cuprite cuprous oxide (+3% (001) biaxial strain) was studied in GGA-PBE (remark: without LO-TO splitting), where its highest zone-center phonon equals 608 cm-1. Measurements on unstrained Cu2O (cuprite, Pn-3m) find a highest zone-centre phonon of 605 cm⁻¹ (single crystal, infrared reflectance with Kramers-Kronig transformation).

Within GGA-PBE, cubic GeTi (space group F-43m) (remark: without LO-TO splitting) is found to have a highest zone-center phonon of 243 cm-1.

Within PBE+D3(BJ), 1T-tin disulfide (remark: without LO-TO splitting) is found to have a highest zone-center phonon of 333 cm-1. In experiments on it, the highest zone-centre phonon is 339 cm⁻¹ (single crystal, room-temperature far-infrared reflectivity).

tetragonal Ge3IrLa (space group I4mm) (under an applied pressure of 6 GPa) was studied in GGA-PBE (remark: without LO-TO splitting), where its highest zone-center phonon equals 267 cm-1.